DFT results

Q: What does HSE06 give for Zr4MgSn [I422, No. 97] (remark: doubtful: it includes the strain energy of another functional's geometry)?
A: The ΔEf is -0.2 eV/atom.

Q: What does optB88-vdW give for BaSrTiSe4 [P2_1/m, No. 11]?
A: The theoretical energy band gap is 1.7 eV.

Q: What does PBEsol give for CoAg4Sn [C2/m, No. 12]?
A: The net magnetization is 0.2 μB/atom.

Q: What does r²SCAN give for Ru2NiPdP2 [P-4m2, No. 115]?
A: The volume is 14 Å³ per atom.

Q: What does HSE06 give for Rb2CaMgF6 [Fm-3m, No. 225] (at p = 4.5 GPa)?
A: The theoretical min. direct gap is 9.553 eV.

Task: estimate the PBEsol on HSE06 bands+SOC result for α-SnS.
Answer: electron mobility averaged over all directions at 300 K 207.7 cm² V⁻¹ s⁻¹, mean μe in the strained plane at 300 K 236.7 cm² V⁻¹ s⁻¹, μe at 300 K (⊥ strained plane) 149.5 cm² V⁻¹ s⁻¹, p-type carrier mobility at 300 K (orientational average) 35.55 cm² V⁻¹ s⁻¹, in-plane averaged hole mobility μh (strained plane, T = 300 K) 50.01 cm² V⁻¹ s⁻¹ and μh (300 K, perpendicular to the strained plane) 6.623 cm² V⁻¹ s⁻¹
As measured, it has an electron mobility of 8.3 cm²/(V s) (polycrystal, n-type, grain-boundary scattering present) and a hole mobility of 90 cm²/(V s) (295 K).

Task: estimate the PBEsol result for LiHg2BSe4 [I-4].
Answer: effective mass of electrons 0.12 m0

Q: What does r²SCAN give for Bi4TeSO12 [C222, No. 21] (remark: doubtful: two programs disagree under PBEsol)?
A: The hole effective mass (harmonic mean over directions) is 1.634 m0.

Q: What does r²SCAN give for Al4SiGe3P4 [Cm] (remark: doubtful)?
A: The total (electronic + ionic) dielectric constant is 11.

Task: estimate the rVV10 result for PtSnTe3S [P3m1, No. 156].
Answer: bulk modulus B0 49 GPa

Q: What does HSE06 give for Cs3Rb2CuSb2 [R-3m, No. 166]?
A: The theoretical min. direct gap is 1.884 eV.

Task: estimate the HSE06 result for LiVOsGe [F-43m, No. 216].
Answer: effective mass of electrons 0.54 m0